Calculated properties

When GaZn₂InSr [Imm2] is calculated with HSE06, the density of states within about 0.2 eV of the Fermi level is 0.323 states/eV per atom.

When Cu₂AgRu [Pmm2] is calculated with PBEsol, the phonon-limited resistivity at 300 K is 13 μΩ cm.

We ran vdW-DF2 on AlLuCO [P6₃mc] and found that its hole mass (harmonic mean over directions) is 0.571 m_e.

We ran HSE06 on MgNa₂SiS₄ [I4̄2m] and found that its computed smallest direct gap is 4.574 eV.

When ordered Cd₀.₄Hg₀.₆Se [R3m] is calculated with PBEsol (remark: without LO-TO splitting), the highest zone-center phonon is 187 cm⁻¹.

When Pd₃Sc₂Mg [P4/mmm] (under uniaxial strain of +1.2% in the [110] direction) is calculated with r2SCAN (remark: without LO-TO splitting), the highest zone-center phonon is 281 cm⁻¹.

When AgCu2Pt [Ama2] is calculated with LDA, the density of states within about 0.2 eV of the Fermi level is 0.349 states/eV per atom.

We ran HSE06 on ZnO (zinc(II) oxide) [I4/m] and found that its computed band gap is 2.8 eV. Experiment gives ZnO (wurtzite, P63mc) a band gap of 3.2 eV.

We ran PET-OMAD-S (machine-learned potential) on B₄NPAs₂ [P4̄m2] (remark: without LO-TO splitting) and found that its highest zone-center phonon is 818 cm⁻¹.

We ran MACE-MPA-0 (machine-learned potential) on ordered AlAs₀.₂Sb₀.₈ [R3m] (remark: without LO-TO splitting) and found that its highest zone-center phonon is 318 cm⁻¹.

When MgS [P42/mnm] is calculated with PET-OMat-S+D3(BJ) (machine-learned potential), the volume is 23 Å³ per atom. In the lab, MgS (Fm-3m) shows a volume of 17.61 Å³/atom (diffraction).

When GaHgCdCsSe₄ [C2] is calculated with LDA (remark: doubtful: it includes the strain energy of another functional's geometry), the formation energy is -0.6 eV per atom.

When BiTlMgCl₆ [P312] (+2.4% (112̄0) biaxial strain, out-of-plane dimension fixed) is calculated with PET-OMat-S (machine-learned potential), the energy relative to the unstrained cell is 3.713 meV/atom and the mean in-plane stress, positive in tension is 0.727 GPa.

When TaZrSeTe₃ [P3m1] is calculated with LDA, the volume is 25 Å³ per atom.

We ran HSE06 on P₂Te₂O₇ [C2/m] and found that its electron effective mass is 0.90 electron masses.

We ran HSE06 on monteponite (cadmium(II) oxide) ((110) in-plane biaxial strain of -2.25%) and found that its volume is 13 Å³ per atom. In the lab, unstrained CdO (Fm-3m) shows a volume of 12.94 Å³/atom (diffraction).

We ran HSE06 on Sr₂SnO₄ (strontium orthostannate) [Cmce] (-3% (100) biaxial strain, out-of-plane dimension fixed) and found that its computed smallest direct gap is 5.404 eV, its energy relative to the unstrained cell is 28.15 meV/atom and its mean in-plane stress, positive in tension is -10.93 GPa. Experiment gives unstrained Sr2SnO4 (Cmce) an optical gap of 4.6 eV (roughly, at an unstated temperature, by optical absorption).

When ordered Sc₀.₅Al₀.₅N [R3̄m] (at p = 4 GPa) is calculated with PBEsol on HSE06 bands + SOC, the electron mobility at 300 K (mean over directions) is 572.9 cm²/(V s), the electron mobility at 300 K (in the basal plane) is 556.4 cm²/(V s), the electron mobility at 300 K (along c) is 606.1 cm²/(V s), the hole mobility at 300 K (mean over directions) is 380.9 cm²/(V s), the hole mobility at 300 K (in the basal plane) is 216.9 cm²/(V s) and the hole mobility at 300 K (along c) is 709.0 cm²/(V s).

We ran PBEsol on Sn₅Mg [P6̄2m] (under uniaxial strain of +1.5% in the [0001] direction) (remark: without LO-TO splitting) and found that its highest zone-center phonon is 148 cm⁻¹.

We ran r2SCAN on NaInCl₄ (sodium tetrachloroindate) [I4̄] and found that its lattice constant a is 7.415 Å, its density is 2.311 g/cm³ and its mean distance to the nearest neighbour is 2.439 Å.

We ran r2SCAN on Ga₂ZnLa [R3̄m] and found that its lowest optical phonon at the zone centre (negative if imaginary) is 79.35 cm⁻¹, its resistivity from phonons at 300 K (in the basal plane) is 25.30 μΩ cm, its resistivity from phonons at 300 K (along c) is 33.32 μΩ cm, its electron-phonon coupling constant λ is 0.403 and its electrons' mean free path at 300 K is 7.855 nm.

When BaS₃ (barium trisulfide) [Aea2] is calculated with PET-OMAD-S (machine-learned potential), the volume is 27 Å³ per atom. In the lab, BaS3 (P21212) shows a volume of 24.16 Å³/atom (diffraction).

When Zn₃Se₂Te [C222] is calculated with PBEsol, the lowest optical phonon at the zone centre (negative if imaginary) is 56.70 cm⁻¹.

We ran PET-OMAD-S (machine-learned potential) on Cd3HgSSeTe2 [Amm2] and found that its shear modulus (Hill average) is 13.44 GPa, its Young's modulus (Hill average) is 36.77 GPa, its highest zone-centre vibration of the computed cell is 247.0 cm⁻¹, its energy of mixing from Hg4SSeTe2 and Cd4SSeTe2 in the Amm2 structure is 5.891 meV/atom, its Poisson's ratio (Hill average) is 0.368 and its longitudinal speed of sound in a polycrystal is 3.224 km/s.

We ran TM on MnAu5 [P-62m] (at 3 GPa) and found that its magnetic moment is 0.7 μB per atom.

When HgTi₂Cl₄ [C2/m] (at p = 1.5 GPa) is calculated with r2SCAN+D3(BJ), the volume is 23 Å³ per atom.

When Pb₂GeSSe₅ [P3m1] (cell parameters taken from Sn₂GeSSe₅) is calculated with rVV10, the density of states within about 0.2 eV of the Fermi level is 0.718 states/eV per atom.

We ran SevenNet-l3i5 (machine-learned potential) on SnMgAsSb [R3m] (remark: without LO-TO splitting) and found that its highest zone-center phonon is 259 cm⁻¹.

When AuLa₂Ba [P4mm] is calculated with PET-MAD-S 1.6 (machine-learned potential), the bulk modulus is 28 GPa.

When K4H2ClBr [P2/m] (-1.5% biaxial strain in the (001) plane) is calculated with r2SCAN+D4, the volume is 28 Å³ per atom.

We ran BEEF-vdW on ordered MgSe₀.₈Te₀.₂ [R3m] and found that its hole mass (harmonic mean over directions) is 0.537 m_e.

We ran r2SCAN on PtMoW₂ [P4/mmm] and found that its bulk modulus is 306 GPa.